[r²SCAN+D3(BJ)] hexagonal Bi₂Ge₃O₉ [P6₃/m, no. 176], -3.6% biaxial strain in the (11-20) plane: volume = 14.0 Å³ per atom; vs lab value: unstrained Bi2Ge3O9 (P63/m): volume 14.86 Å³/atom (diffraction)